DFT results

MACE-MPA-0+D3(BJ) (machine-learned potential) predicts that alpha-bismuth niobate has a volume of 14 Å³/atom. In experiments on it, the volume is 13.83 Å³/atom (diffraction).

LDA predicts that rocksalt zirconium mononitride ((001) biaxial strain, ε = +1.5%) has a volume of 12 Å³/atom. Measurements on unstrained ZrN (Fm-3m) find a volume of 11.99 Å³/atom (diffraction).